Computed values

[DFT (PBEsol)] WFe2Zn (P4/mmm): K0 = 201 GPa
[DFT (r2SCAN)] Sr2CoPt3Si4 (P-4m2): K0 = 116 GPa
[PET-MAD-S 1.6 (machine-learned potential)] PdTe2 (Pa-3): K0 = 66 GPa [experiment: PdTe2 (trigonal layered CdI2-type, P-3m1): bulk modulus = 62.9 GPa (powder, 300 K, high-pressure XRD)]
[PET-OMAD-S (machine-learned potential)] BaSc4Ga5 (P4/mmm): K0 = 64 GPa
[PET-OMat-S (machine-learned potential)] SrPtPb (P213): K0 = 42 GPa
[SevenNet-0 (machine-learned potential)] Lu3ScO6 (R-3): K0 = 155 GPa
[MACE-MPA-0 (machine-learned potential)] MnCr2B4 (Immm): K0 = 287 GPa
[SevenNet-l3i5 (machine-learned potential)] MgFe2O4 (Imma): K0 = 130 GPa [experiment: MgFe2O4 (spinel, Fd-3m): bulk modulus = 170.5 GPa (300 K, powder XRD equation of state)]
[MACE-MPA-0 (machine-learned potential)] YbMnIn5 (P4/mmm): K0 = 45 GPa
[rev-vdW-DF2] BiSF (P6_3mc), keeping the BiSeF lattice: K0 = 17 GPa
[DFT (PBEsol)] ScNi2Cd (Fm-3m): K0 = 131 GPa
[DFT (PBEsol)] Mg6PbO8 (Fm-3m): K0 = 127 GPa
[PET-OMat-S (machine-learned potential)] ZrCu4Mg (F-43m): K0 = 107 GPa
[hybrid DFT (HSE06)] W2IrPtNi2 (P4mm): K0 = 281 GPa
[DFT (PBEsol)] AuBi3O6 (P2/m): K0 = 90 GPa
[MACE-MPA-0 (machine-learned potential)] Zr2AuAl (I4/mmm): K0 = 114 GPa
[PET-OMat-S (machine-learned potential)] Fe5Al4Si (P4/mmm): K0 = 176 GPa
[MACE-MPA-0 (machine-learned potential)] MoCoGe (Pnma): K0 = 214 GPa
[PET-OMat-S (machine-learned potential)] La6YSe8 (Fm-3m): K0 = 58 GPa
[PET-OMAD-S (machine-learned potential)] CdIn2SnAs3P (P1): K0 = 54 GPa
[DFT (PBEsol)] Zr3Ti3Sn2Pb (P-62m): K0 = 119 GPa
[hybrid DFT (HSE06)] AgGaS2 (P3m1), keeping the AgAlS2 lattice: K0 = 90 GPa [experiment: AgGaS2 (I-42d): bulk modulus = 60 GPa (give or take 8, by high-pressure x-ray diffraction)]
[PET-OMat-S (machine-learned potential)] MoRuIrO6 (P3m1): K0 = 268 GPa
[DFT (LDA)] Mn2FeSn3 (Cmmm): K0 = 139 GPa